{"compound": "tetragonal SnGa3Ni12", "space_group": "P4/mmm, No. 123", "method": "r2SCAN", "remark": "the magnetic order is undecided", "site magnetic moment (max.) [μB]": 0.42, "μ0M [T]": 0.20, "abs(P(EF)) [%]": 62, "energy of the lowest non-ferromagnetic order relative to the ferromagnetic state [meV per magnetic atom]": 0.0}
{"compound": "Na2MnH2O", "space_group": "Cc", "method": "r2SCAN", "formation energy [eV atom⁻¹]": -0.82}
{"compound": "tetragonal Be2SrN2", "space_group": "I4/mcm, No. 140", "method": "DD-r2SCANH with spin-orbit coupling", "energy by which the lowest direct gap exceeds the band gap with the DD-r2SCANH functional [eV]": 0.12}
{"compound": "trigonal KC5F3", "space_group": "P-3, No. 147", "method": "r2SCAN+rVV10", "cell volume per atom [A^3/atom]": 10.4}
{"compound": "rhombohedral GdSbF6", "space_group": "R3, No. 146", "method": "r2SCAN+rVV10", "net magnetization [μ_B/atom]": 0.88}
{"compound": "monoclinic Mn3Co2NiO8", "space_group": "C2/m, No. 12", "method": "r2SCAN", "formation energy [eV atom⁻¹]": -1.73}
{"compound": "RbIn(SeO4)2", "space_group": "R-3", "method": "HSE06", "calculated band-gap energy [eV]": 5.11}
{"compound": "Ra2BaWO6", "space_group": "R-3", "method": "r2SCAN", "net magnetization [μ_B/atom]": 0.00}
{"compound": "ScHfTi2N5", "space_group": "Cm", "method": "PBEsol", "formation energy [eV atom⁻¹]": -1.71}
{"compound": "calcium ferrite-type CaAl2O4", "space_group": "Pnma", "method": "HSE06", "net magnetization [μ_B/atom]": 0.00}
{"compound": "orthorhombic CoLi2GeO4", "space_group": "Pmn2_1, No. 31", "method": "r2SCAN", "cell volume per atom [A^3/atom]": 10.7}
{"compound": "cubic SnCuMg", "space_group": "F-43m, No. 216", "method": "r2SCAN", "cell volume per atom [A^3/atom]": 19.6, "experiment": "volume 20.09 Å³/atom (diffraction)"}
{"compound": "cotunnite-type barium bromide chloride", "method": "r2SCAN0", "net magnetization [μ_B/atom]": 0.00}
{"compound": "Y2Mg6S9", "space_group": "C2/m", "method": "HSE06", "formation energy [eV atom⁻¹]": -1.77}
{"compound": "RaLaMn2O5", "space_group": "Pmc21", "method": "r2SCAN", "ρ [g/cm³]": 7.19, "E_compound − E_competing phases [meV atom⁻¹]": 79, "cohesive energy per atom [eV atom⁻¹]": 5.57}
{"compound": "orthorhombic RhScSi2", "space_group": "Pnma, No. 62", "method": "r2SCAN", "ρ [g/cm³]": 5.61, "cohesive energy per atom [eV atom⁻¹]": 5.65, "D(EF) [per eV per atom]": 0.167, "experiment": "density 5.62 g/cm³ (ordered YZn3 type, from lattice constants, X-ray diffraction)"}
{"compound": "orthorhombic CuBiLiO4", "space_group": "Imma, No. 74", "method": "r2SCAN", "remark": "the magnetic order is undecided", "net magnetization [μ_B/atom]": 0.00}
{"compound": "orthorhombic Fe2LiSbO6", "space_group": "Pmn2_1, No. 31", "method": "r2SCAN", "cell volume per atom [A^3/atom]": 10.7}
{"compound": "triclinic BeSrGe2S6", "space_group": "P1, No. 1", "method": "r2SCAN", "ρ [g/cm³]": 3.30, "E_compound − E_competing phases [meV atom⁻¹]": 35, "cohesive energy per atom [eV atom⁻¹]": 4.07}
{"compound": "orthorhombic CdBa2As2", "space_group": "Ibam, No. 72", "method": "r2SCAN+rVV10", "formation energy [eV atom⁻¹]": -1.13}
{"compound": "cubic NpBa2NaO6", "space_group": "Fm-3m, No. 225", "method": "r2SCAN", "cell volume per atom [A^3/atom]": 15.7}
{"compound": "C11b niobium disilicide", "method": "r2SCAN", "cell volume per atom [A^3/atom]": 14.7, "experiment": "NbSi2 (P6222): volume 14.60 Å³/atom (diffraction)"}
{"compound": "tetragonal CoCsO2", "space_group": "I-42d, No. 122", "method": "r2SCAN+U+rVV10", "site magnetic moment (max.) [μB]": 2.72, "μ0M [T]": 0.00, "energy of the lowest non-ferromagnetic order relative to the ferromagnetic state [meV per magnetic atom]": -302, "experiment": "CoCsO2 (Cmce): ordered moment 2.628 μB (for Co, 300 K, neutron powder diffraction)"}
{"compound": "monoclinic SnPbTl2Se4", "space_group": "C2, No. 5", "method": "r2SCAN+rVV10", "ρ [g/cm³]": 7.47, "E_compound − E_competing phases [meV atom⁻¹]": 24, "cohesive energy per atom [eV atom⁻¹]": 3.27}